{"compound": "AgCuSc2S4", "space_group": "I-42m, No. 121", "method": "PET-OMAD-S (machine-learned potential)", "formation energy [eV/atom]": -1.15}
{"compound": "RbNaO6", "space_group": "C2/m", "method": "PBEsol", "formation energy [eV/atom]": -0.60}
{"compound": "NiHf", "space_group": "P21/m, No. 11", "method": "vdW-DF-cx", "electronic density of states near the Fermi level (within about 0.2 eV) [states/eV per atom]": 0.620, "avg. Fermi velocity vF [10⁵ m/s]": 3.109}
{"compound": "RuSi2Al6", "space_group": "P-62m, No. 189", "method": "HSE06", "formation energy [eV/atom]": -0.24}
{"compound": "La2RuZn3", "space_group": "R-3m, No. 166", "method": "r2SCAN", "unit-cell parameter a [Å]": 5.423, "c lattice constant [Å]": 14.01, "D_calc [g cm⁻³]": 8.032, "average nearest-neighbor distance [Å]": 2.881}
{"compound": "In2Al2As3Sb", "space_group": "Cm", "method": "B1WC", "calculated bandgap [eV]": 1.09}
{"compound": "Al2O3", "space_group": "P63/mmc, No. 194", "system": "pressure: 12 GPa", "method": "PBEsol", "lowest ω_opt(Γ) (< 0 if imaginary) [cm^-1]": 160.5, "mean κ_lat (T = 300 K) [W/m-K]": 26.16, "κ_lat ⊥ c at 300 K [W/m-K]": 25.51, "c-axis component of the lattice thermal conductivity tensor at 300 K [W/m-K]": 27.46, "mean phonon thermal conductivity κph at 300 K, excluding phonon-isotope scattering [W/m-K]": 26.19, "experiment": "Al2O3 (corundum, R-3c) at ambient pressure: thermal conductivity = 0.3 W/(cm K) (in the basal plane, 298 K); Al2O3 (sapphire, R-3c) at ambient pressure: thermal conductivity = 0.35 W/(cm K) (300 K), thermal conductivity = 0.4 W/(cm K), or 40 W/(m K) (single crystal, along c, 300 K)"}
{"compound": "SnZn3Te4", "space_group": "P-43m, No. 215", "method": "HSE06", "average volume per atom [Å^3/atom]": 33.0}
{"compound": "Zr3P4", "space_group": "I-43d", "method": "HSE06", "calculated bandgap [eV]": 0.00}
{"compound": "Mg2Ga", "space_group": "P-62m, No. 189", "method": "TM", "calculated bandgap [eV]": 0.00}
{"compound": "HfNi3Zn4", "space_group": "I4/mmm, No. 139", "method": "MACE-MPA-0 (machine-learned potential)", "Hill shear modulus [GPa]": 46.20, "Young's modulus E in the Hill approximation [GPa]": 123.7, "elastic modulus C11 [GPa]": 224.9, "elastic modulus C12 [GPa]": 52.64, "elastic modulus C13 [GPa]": 102.6, "elastic modulus C33 [GPa]": 183.2}
{"compound": "Cu3AsS4", "space_group": "P-43m, No. 215", "system": "+2% uniaxial deformation along [110], cell otherwise fixed", "method": "PET-OMat-S (machine-learned potential)", "lowest ω_opt(Γ) (< 0 if imaginary) [cm^-1]": 75.26}
{"compound": "ordered MgPb2Te0.5S0.5Se2", "space_group": "C2/m, No. 12", "method": "LDA", "formation energy [eV/atom]": -0.68}
{"compound": "trirutile MgTa2O6", "system": "uniaxial strain ε = +0.8% along [110]", "method": "PBEsol", "lowest ω_opt(Γ) (< 0 if imaginary) [cm^-1]": 20.33}
{"compound": "ordered Cd0.2Zn0.8Te", "space_group": "Imm2, No. 44", "method": "GW (G0W0@r²SCAN)", "calculated lowest direct band-gap energy E_dir [eV]": 2.188}
{"compound": "Ti3MoIn2", "space_group": "P4/mmm", "method": "HSE06", "remark": "doubtful: it includes the strain energy of another functional's geometry", "formation energy [eV/atom]": -0.25}
{"compound": "ordered In0.5Al0.5As0.5P0.5", "space_group": "Pmmn, No. 59", "method": "HSE06", "remark": "doubtful: it includes the strain energy of another functional's geometry", "formation energy [eV/atom]": -0.16}
{"compound": "Rb2MgICl3", "space_group": "Immm, No. 71", "method": "r²SCAN+D3(BJ)-ATM", "calculated bandgap [eV]": 4.61}
{"compound": "ordered GaI0.5Br0.5", "space_group": "C2/m, No. 12", "method": "LDA", "average volume per atom [Å^3/atom]": 32.7}
{"compound": "PtCuZn4", "space_group": "C2/m", "method": "vdW-DF3-opt1", "electronic density of states near the Fermi level (within about 0.2 eV) [states/eV per atom]": 0.298}
{"compound": "TaAu5", "space_group": "P2/m, No. 10", "method": "r²SCAN+D3(BJ)-ATM", "electronic density of states near the Fermi level (within about 0.4 eV) [states/eV per atom]": 0.589}
{"compound": "BaIrRhO6", "space_group": "P312, No. 149", "system": "+1% uniaxial deformation along [0001], cell otherwise fixed", "method": "r2SCAN", "lowest ω_opt(Γ) (< 0 if imaginary) [cm^-1]": 81.25}
{"compound": "Sc3C", "space_group": "R-3c", "method": "AM05", "remark": "doubtful: it includes the strain energy of another functional's geometry", "formation energy [eV/atom]": -0.25}
{"compound": "FeTe", "space_group": "Fm-3m, No. 225", "method": "PBEsol", "remark": "not the ground state", "average volume per atom [Å^3/atom]": 18.9, "experiment": "FeTe (P63/mmc): volume = 17.67 Å³/atom (diffraction)"}